Simulation summary

MoTe2, sheet, -0.75% uniaxial strain in its plane, at right angles to a shortest lattice vector
functional: PW91
remark: doubtful
density of states within about 0.2 eV of the Fermi energy: 0.199 states/eV per atom

tetragonal rutile vanadium dioxide, (100) plane strained biaxially by -0.8%
functional: PBEsol
density of states within about 0.2 eV of the Fermi energy: 0.513 states/eV per atom
spin polarization P close to the Fermi level: 75.96 %
highest spin magnetic moment among all atomic sites: 0.995 Bohr magnetons
energy difference ΔE with respect to the unstrained lattice: 1.289 meV per atom
average in-plane stress (σ_xx + σ_yy)/2 (tensile > 0): -2.336 GPa

TiNbCAs in R3m, #160
functional: PBE
density of states within about 0.2 eV of the Fermi energy: 0.369 states/eV per atom
⟨v_F⟩: 2.986 10⁵ m/s

NbVSi2 in Pmmm, #47
functional: optB88-vdW
density of states within about 0.2 eV of the Fermi energy: 0.658 states/eV per atom

NbWCN in P3m1
functional: r2SCAN
density of states within about 0.2 eV of the Fermi energy: 0.104 states/eV per atom

Ti2NiCN2 in P3m1, #156
functional: optB88-vdW
density of states within about 0.2 eV of the Fermi energy: 0.525 states/eV per atom

Sb2B3N5 in R3m
functional: PBE
density of states within about 0.2 eV of the Fermi energy: 0.268 states/eV per atom

BiTaC2 in P3m1, #156
functional: PBE
density of states within about 0.2 eV of the Fermi energy: 0.358 states/eV per atom

Ru3NiCuAl3 in Amm2, -0.5% biaxial strain in the (001) plane
functional: RPBE
density of states within about 0.2 eV of the Fermi energy: 0.937 states/eV per atom

Pb2ZnSeTe2 in P-3m1, #164
functional: LDA
remark: doubtful
density of states within about 0.2 eV of the Fermi energy: 0.042 states/eV per atom

Ag3Cu3In2 in Pmm2, #25
functional: PBE+D3(BJ)
density of states within about 0.2 eV of the Fermi energy: 0.297 states/eV per atom

RuS2 in P-3m1
functional: PBE
density of states within about 0.2 eV of the Fermi energy: 1.148 states/eV per atom
⟨v_F⟩: 2.461 10⁵ m/s
spin polarization P close to the Fermi level: -19.36 %
highest spin magnetic moment among all atomic sites: 0.434 Bohr magnetons

L12 Fe3Ga, (001) plane strained biaxially by +1.5%
functional: PBEsol
density of states within about 0.2 eV of the Fermi energy: 0.506 states/eV per atom
⟨v_F⟩: 2.686 10⁵ m/s
spin polarization P close to the Fermi level: -16.30 %
highest spin magnetic moment among all atomic sites: 2.339 Bohr magnetons
energy difference ΔE with respect to the unstrained lattice: 1.104 meV per atom
average in-plane stress (σ_xx + σ_yy)/2 (tensile > 0): 1.063 GPa
measured: unstrained Fe3Ga (Fm-3m): ordered moment 1.7 μB (for Fe)

MnCoSb2As2 in Pm, #6, under 8 GPa
functional: LDA
density of states within about 0.2 eV of the Fermi energy: 0.633 states/eV per atom
spin polarization P close to the Fermi level: -46.38 %
highest spin magnetic moment among all atomic sites: 0.664 Bohr magnetons

NbWTe4 in P-6m2, #187
functional: rev-vdW-DF2
density of states within about 0.2 eV of the Fermi energy: 0.589 states/eV per atom

MnPtNi2 in Cmmm, #65
functional: LDA
remark: not the ground state
density of states within about 0.2 eV of the Fermi energy: 1.001 states/eV per atom
⟨v_F⟩: 2.947 10⁵ m/s
spin polarization P close to the Fermi level: 0.49 %
highest spin magnetic moment among all atomic sites: 3.358 Bohr magnetons